[PBEsol] ScNi2P2 (space group P-3m1): bulk elastic modulus = 144 GPa
[PBEsol+D3(BJ)] ordered CdS₀.₂₅Se₀.₂₅Te₀.₅ (space group P3m1, no. 156): G_VRH = 11.84 GPa, Hill Young's modulus E_H = 33.22 GPa, elastic stiffness coefficient c11 = 72.37 GPa, elastic stiffness coefficient c12 = 50.69 GPa, elastic stiffness coefficient c13 = 45.36 GPa
[vdW-DF2] ordered Cd₀.₇₅Zn₀.₂₅O (space group P-43m, no. 215): cell volume per atom = 16.6 Å³/atom
[r²SCAN] Ta2Nb2AsN3 (space group Pmm2): lowest Γ-point phonon frequency excluding acoustic modes (imaginary reported as negative) = 83.62 cm^-1
[PBEsol] BePb3S2Te2 (space group R3m) (remark: without LO-TO splitting): highest-frequency Γ mode without LO–TO splitting = 478 cm^-1
[PBEsol] La₂S₂Se (space group Immm, no. 71): isotropic aggregate V_S = 1.845 km/s, Debye characteristic temperature from elastic data = 194.6 K
[SevenNet-l3i5 (machine-learned potential)] Pb2Sn2ZnTe5 (space group P3m1): E_form = -0.35 eV per atom
[PET-OMat-S (machine-learned potential)] NbB₂ (space group P6₃/mmc, no. 194): E_form = -0.57 eV per atom [experiment: NbB2 (P6/mmm): formation enthalpy = -59 kcal/mol (298 K)]
[HISS] AgZn₂GaO₄ (space group I-42m, no. 121): cell volume per atom = 12.5 Å³/atom
[r²SCAN] CaMoSe4 (space group I41/a), on the lattice of SrMoSe4: lowest Γ-point phonon frequency excluding acoustic modes (imaginary reported as negative) = 22.52 cm^-1
[PET-OMAD-S (machine-learned potential)] WRu₂Zn (space group Fm-3m, no. 225): E_form = -0.09 eV per atom
[MS-B86bl] CaFe2As2 (space group P-3m1) (remark: not the ground state): calculated band gap = 0.00 eV
[HSE06] HfZrMoIr (space group P4mm, no. 99): calculated band gap = 0.00 eV
[HSE12s] Cu₂HfP₂ (space group P-3m1, no. 164), at 2 GPa: cell volume per atom = 15.3 Å³/atom
[LDA] BeHg₅Se₄Te₂ (space group P3m1, no. 156): cell volume per atom = 28.1 Å³/atom
[MS-B86bl] AlBiS₂ (space group P2/c, no. 13): cell volume per atom = 22.2 Å³/atom
[r2SCAN+SOC] YPdCu4 (space group R3m): E_form = -0.31 eV per atom
[r²SCAN] NaBO2 (space group I-42d), on the lattice of AgBO2: calculated lowest direct band-gap energy E_dir = 6.321 eV
[HSEsol] ZrWN (space group P31m, no. 157), in the TiWN lattice: calculated band gap = 0.00 eV
[r2SCAN+SOC] Nb2CuCS2 (space group P3m1), -1.5% biaxial strain in the (11-20) plane: DOS near E_F (about ±0.2 eV) = 0.240 states/eV per atom, strain-induced change in total energy = 6.814 meV/atom, mean biaxial stress (tension positive) = -5.012 GPa
[PBEsol] VWP₂ (space group P-3m1, no. 164): bulk elastic modulus = 223 GPa
[PET-MAD-S 1.6 (machine-learned potential)] TiTaAuC (space group R3m, no. 160): G_VRH = 66.54 GPa, Hill Young's modulus E_H = 176.2 GPa, elastic stiffness coefficient c11 = 260.2 GPa, elastic stiffness coefficient c12 = 90.92 GPa, elastic stiffness coefficient c13 = 133.7 GPa, elastic stiffness coefficient c33 = 275.9 GPa
[PET-OMat-S (machine-learned potential)] HfTiMoCu (space group P4mm, no. 99): lowest Γ-point phonon frequency excluding acoustic modes (imaginary reported as negative) = 93.11 cm^-1
[vdW-DF2] RbClF2 (space group R-3m): calculated band gap = 2.77 eV
[PBEsol] TiNb₄CN₄ (space group P3m1, no. 156): elastic stiffness coefficient c33 = 799.8 GPa, elastic stiffness coefficient c44 = 152.6 GPa, polycrystalline Poisson's ratio ν (Hill average) = 0.250, longitudinal wave speed c_L in a polycrystal = 8.556 km/s, isotropic aggregate V_S = 4.938 km/s, Debye characteristic temperature from elastic data = 744.0 K [experiment: TiNb4CN4 (alloy, Fm-3m): Poisson's ratio = 0.24 (sound velocity)]
[PBEsol] CuNi₄Al₅ (space group P4/mmm, no. 123): DOS near E_F (about ±0.2 eV) = 0.381 states/eV per atom, G_VRH = 73.94 GPa, Hill Young's modulus E_H = 192.9 GPa, elastic stiffness coefficient c11 = 203.9 GPa, elastic stiffness coefficient c12 = 146.7 GPa, elastic stiffness coefficient c13 = 140.8 GPa
[PBEsol] Si₅C₃Ge₂ (space group I-4m2, no. 119) (remark: without LO-TO splitting): highest-frequency Γ mode without LO–TO splitting = 722 cm^-1
[r²SCAN] Co₃PdC (space group Pm-3m, no. 221): cell volume per atom = 11.0 Å³/atom
[AM05] KAg₃ZrSe₄ (space group P-43m, no. 215): E_form = -0.72 eV per atom
[r2SCAN+D3(BJ)] Ba2LaSbO6 (space group Fm-3m): calculated band gap = 4.96 eV
[LDA] LaScZn₂ (space group Fm-3m, no. 225) (remark: doubtful: the average over energy may be far from the value at the Fermi level itself, and can even change the other way): DOS near E_F (about ±0.2 eV) = 1.134 states/eV per atom
[PET-MAD-S 1.6 (machine-learned potential)] Rb3WO3F3 (space group R3), +1.5% shear strain between [1-100] and [11-20]: strain-induced change in total energy = 0.115 meV/atom, τ = 0.145 GPa